Simulation summary

CrMoO₆ (space group P4/mmm) was studied in GGA-PBEsol, where its D_calc equals 4.006 g/cm^3, its mean nearest-neighbour (NN) spacing equals 1.827 Å, its length of lattice vector a equals 3.709 Å, its c-axis length equals 7.352 Å and its average Cr-site bond length (6 nearest neighbors) equals 1.830 Å.

NaKO (space group F4̄3m) was studied in GGA-PBE, where its D_calc equals 2.284 g/cm^3, its mean nearest-neighbour (NN) spacing equals 2.642 Å, its length of lattice vector a equals 6.100 Å and its average K-site bond length (4 nearest neighbors) equals 2.642 Å.

Within GGA-PBEsol, V₂O₂S (space group I4₁md) is found to have a D_calc of 3.912 g/cm^3, a mean nearest-neighbour (NN) spacing of 1.948 Å, a length of lattice vector a of 5.619 Å, a c-axis length of 8.924 Å and an average S-site bond length (2 nearest neighbors) of 2.239 Å.

Within r²SCAN, NaCl-type tin arsenide is found to have a D_calc of 6.762 g/cm^3, a mean nearest-neighbour (NN) spacing of 2.875 Å, a length of lattice vector a of 5.751 Å and an average Sn-site bond length (3 nearest neighbors) of 2.875 Å. Measurements on it find a = 5.7 Å (rock salt).

Pb6Se5Te (space group P-6m2) was studied in GGA-PBEsol, where its D_calc equals 6.795 g/cm^3, its mean nearest-neighbour (NN) spacing equals 3.003 Å, its length of lattice vector a equals 5.213 Å, its c-axis length equals 18.33 Å and its average Pb-site bond length (4 nearest neighbors) equals 3.014 Å.

Within GGA-PBEsol, ScTaIn₂ (space group Cmmm) is found to have a D_calc of 9.487 g/cm^3, a mean nearest-neighbour (NN) spacing of 3.012 Å, a length of lattice vector a of 4.250 Å, a b-axis length of 4.268 Å, a c-axis length of 8.791 Å and an average In-site bond length (9 nearest neighbors) of 3.025 Å.

Cu₂InAlSe₄ (space group P3̄m1) was studied in GGA-PBE, where its D_calc equals 4.880 g/cm^3, its mean nearest-neighbour (NN) spacing equals 2.371 Å, its length of lattice vector a equals 3.948 Å, its c-axis length equals 14.74 Å and its avg. 1NN shell distance (Se site) equals 2.485 Å.

Within GGA-PBEsol, HfSiCSn (space group P3m1) is found to have a D_calc of 7.622 g/cm^3, a mean nearest-neighbour (NN) spacing of 2.127 Å, a length of lattice vector a of 3.303 Å, a c-axis length of 7.777 Å and an average Hf-site bond length (4 nearest neighbors) of 2.833 Å.

RbNaO (space group P4/nmm) was studied in GGA-PBEsol, where its D_calc equals 3.072 g/cm^3, its mean nearest-neighbour (NN) spacing equals 2.342 Å, its length of lattice vector a equals 4.576 Å, its c-axis length equals 6.424 Å and its avg. 1NN shell distance (Na site) equals 2.135 Å.

Pb₂Ag₂CTe (space group P6̄m2) was studied in GGA-PBEsol, where its D_calc equals 9.221 g/cm^3, its mean nearest-neighbour (NN) spacing equals 2.689 Å, its length of lattice vector a equals 4.371 Å, its c-axis length equals 8.377 Å and its average Pb-site bond length (13 nearest neighbors) equals 3.298 Å.

LiFeZr₂O₆ (space group Amm2) was studied in GGA-PBEsol (remark: not the ground state), where its D_calc equals 4.111 g/cm^3, its mean nearest-neighbour (NN) spacing equals 1.940 Å, its length of lattice vector a equals 8.009 Å, its b-axis length equals 5.592 Å, its c-axis length equals 6.156 Å and its average Li-site bond length (7 nearest neighbors) equals 2.636 Å.

ordered AuBr₀.₅I₀.₅ (space group Amm2) was studied in PBE+D3(BJ), where its D_calc equals 8.914 g/cm^3, its mean nearest-neighbour (NN) spacing equals 2.619 Å, its length of lattice vector a equals 3.804 Å, its b-axis length equals 6.987 Å, its c-axis length equals 8.422 Å and its average Br-site bond length (2 nearest neighbors) equals 2.582 Å.

HfVO₄ (space group I4̄m2) was studied in GGA-PBEsol, where its D_calc equals 6.657 g/cm^3, its mean nearest-neighbour (NN) spacing equals 1.947 Å, its length of lattice vector a equals 3.840 Å, its c-axis length equals 9.926 Å and its average Hf-site bond length (6 nearest neighbors) equals 2.051 Å.

marcasite FeS2 (space group Pnnm) was studied in r²SCAN, where its D_calc equals 4.927 g/cm^3, its mean nearest-neighbour (NN) spacing equals 2.220 Å, its length of lattice vector a equals 4.431 Å, its b-axis length equals 5.401 Å, its c-axis length equals 3.379 Å and its average S-site bond length (4 nearest neighbors) equals 2.234 Å. Experimentally, FeS2 (Pnnm) has a density of 4.89 g/cm³ (marcasite, specific gravity) and a = 4.447, b = 5.429, c = 3.385 Å (marcasite, single crystal, 160 K, Pnnm setting, single-crystal X-ray diffraction, on the paper's own axes).

Within GGA-PBEsol, InGaP2 (space group Pmmn) is found to have a D_calc of 4.622 g/cm^3, a mean nearest-neighbour (NN) spacing of 2.390 Å, a length of lattice vector a of 4.224 Å, a b-axis length of 5.728 Å, a c-axis length of 7.322 Å and an average P-site bond length (3 nearest neighbors) of 2.442 Å.

Within GGA-PBEsol, γ-silicon nitride (-1.2% (001) biaxial strain) is found to have a D_calc of 4.071 g/cm^3, a mean nearest-neighbour (NN) spacing of 1.794 Å, a shortest N–neighbor distance in the first coordination shell of 1.767 Å, a first-shell N bond distance (max.) of 1.889 Å and a (001) out-of-plane strain of 0.873 %. Experiment gives unstrained Si3N4 (γ (cubic spinel), Fd-3m) a density of 4.012 g/cm³ (polycrystal).

Within GGA-PBE, delta′-NbN (space group P63/mmc) is found to have a D_calc of 8.188 g/cm^3, a mean nearest-neighbour (NN) spacing of 2.234 Å, a length of lattice vector a of 2.925 Å, a c-axis length of 5.850 Å and a d_min(Nb–any atom) of 2.234 Å. When it is measured, a = 2.968, c = 5.535 Å (δ (NbN II), hexagonal, X-ray powder diffraction). When NbN (phase not stated) is measured, the density is 8470 kg/m³, or 8.47 g/cm³.

ThCr2Si2-type LaPd₂As₂ was studied in r²SCAN, where its D_calc equals 8.505 g/cm^3, its mean nearest-neighbour (NN) spacing equals 2.691 Å, its length of lattice vector a equals 4.329 Å, its c-axis length equals 10.45 Å and its average La-site bond length (18 nearest neighbors) equals 3.420 Å.

Cr₂CN (space group R3̄m) (AFM, alternating (112̄0) planes) was studied in GGA-PBE, where its D_calc equals 6.232 g/cm^3 and its mean nearest-neighbour (NN) spacing equals 2.018 Å.

Within PBE+D3(BJ), TaSbCl (space group P3m1) is found to have a D_calc of 8.763 g/cm^3, a mean nearest-neighbour (NN) spacing of 2.670 Å, a length of lattice vector a of 3.146 Å, a c-axis length of 7.477 Å and an average Cl-site bond length (3 nearest neighbors) of 2.523 Å.

GaS (gallium(II) sulfide) (space group R3̄m) was studied in PBE+D3(BJ), where its D_calc equals 3.915 g/cm^3, its mean nearest-neighbour (NN) spacing equals 2.344 Å, its length of lattice vector a equals 3.601 Å, its c-axis length equals 23.07 Å and its d_min(Ga–any atom) equals 2.344 Å. In experiments on GaS (R-3m), a = 3.605, c = 23.45 Å (3-layer polytype, powder X-ray diffraction). In experiments on GaS (hexagonal (lamellar), P63/mmc), the density is 3.86 g/cm³.

Sm2O2Te (space group I4/mmm) was studied in GGA-PBEsol, where its D_calc equals 7.736 g/cm^3, its mean nearest-neighbour (NN) spacing equals 2.509 Å, its length of lattice vector a equals 3.951 Å, its c-axis length equals 12.66 Å and its average Sm-site bond length (4 nearest neighbors) equals 2.271 Å. Experimentally, Sm2O2Te (I4/mmm) has a = 3.998, c = 12.655 Å (diffraction).

anatase-type zirconia (space group I4₁/amd) was studied in LDA, where its D_calc equals 4.883 g/cm^3, its mean nearest-neighbour (NN) spacing equals 2.054 Å, its length of lattice vector a equals 3.976 Å, its c-axis length equals 10.60 Å and its d_min(Zr–any atom) equals 2.054 Å. When ZrO2 (phase not stated) is measured, the density is 5.8 g/cm³ (fused material).

Within GGA-PBEsol, TaWN₂ (space group P6̄m2) is found to have a D_calc of 15.73 g/cm^3, a mean nearest-neighbour (NN) spacing of 2.194 Å, a length of lattice vector a of 2.887 Å, a c-axis length of 5.743 Å and an average W-site bond length (6 nearest neighbors) of 2.188 Å.